DFT results

At the PBEsol level, B₂NP(11-20) surface (P3m1, no. 156) (5.8 Å thin film) shows an ionization energy of 5.30 eV.
According to PBEsol+D3(BJ), the (11-20) surface of AgTlSe2 (R3m) (8.7 Å film) has an ionization energy of 5.22 eV.
According to r2SCAN, a 2D sheet of β-V₂O₅ (1 layer thick) has an ionization energy of 9.21 eV.
At the LDA level, a sulfur atom occupying an iodine lattice site (S_I) in a sheet of CdI₂ (+1% in-plane biaxial strain, 7.14% S doping) shows an ionization energy of 6.50 eV.
According to PBEsol, rock-salt SnSe(110) surface (12.6 Å thin film) has an ionization energy of 4.41 eV. In the lab, SnSe (orthorhombic (GeS-type, Pnma)) shows an ionisation energy of 4.92 eV ((100) face, XPS secondary cut-off).
At the PBEsol level, the (100) surface of CdHgS2 (Pmn21) (4.2 Å film) shows an ionization energy of 5.90 eV.
At the PBEsol level, the (010) surface of MgSiP2 (Pna21) (12.1 Å film) shows an ionization energy of 5.62 eV.
According to HSE06@PBE, the (110) surface of zinc-blende AlP (F-43m) (5.8 Å film) has an ionization energy of 6.06 eV.
At the PBEsol+D3 level, a 2D sheet of LiO₄I (I4₁/a, no. 88) (3 layers thick) shows an ionization energy of 8.21 eV.
At the revPBE level, SiGe(100) surface (Pmma, no. 51) (11.9 Å thick hydrogen-passivated film) shows an ionization energy of 4.46 eV.
At the HSE06@PBE level, Ca₂F₃Cl(11-20) surface (R3m, no. 160) (7.8 Å thin film) shows an ionization energy of 7.75 eV.
According to RPBE, SnZnN₂(11-20) surface (P3m1, no. 156) (5.1 Å thin film) has an ionization energy of 4.98 eV.
At the PBE level, a neutral chlorine-site vacancy (V_Cl) in a sheet of CdCl₂ (36 atoms/cell) (remark: doubtful) shows an ionization energy of 5.24 eV.
At the HSE06@PBE level, antifluorite K₂S(111) surface (8.3 Å thin film) shows an ionization energy of 3.98 eV.
According to HSE06@PBE, a 2D sheet of P-AuBr (5 layers thick) has an ionization energy of 5.78 eV.
At the PBE level, HfSiO₄(010) surface (Cmmm, no. 65) (6.6 Å thin film) shows an ionization energy of 7.28 eV.
At the HSE06@PBE level, AlAsN₂O(010) surface (Cc, no. 9) (5.8 Å thin film) shows an ionization energy of 7.07 eV.
At the HSE06@PBE level, a 2D sheet of PbSeO₃ (P2₁/m, no. 11) (1 layer thick) shows an ionization energy of 6.85 eV.
According to LDA, TiSiC₂(10-10) surface (P6₃mc, no. 186) (5.6 Å thin film) has an ionization energy of 5.42 eV.
At the PBE+D3 level, α-PbO2-type GeO₂(100) surface (8.8 Å thin film) shows an ionization energy of 8.32 eV.
At the PBEsol level, a sheet of PbSnBr4 shows an ionization energy of 6.37 eV.
According to PBE, HgCdSTe(11-20) surface (R3m, no. 160) (4.5 Å thin film) has an ionization energy of 5.51 eV.
According to vdW-DF-cx, a 2D sheet of In₃Se₂S (Cm, no. 8) (1 layer thick) (remark: doubtful) has an ionization energy of 6.15 eV.
At the PBE level, NbP(110) surface (I4₁md, no. 109) (8.2 Å thin film) shows an ionization energy of 3.93 eV.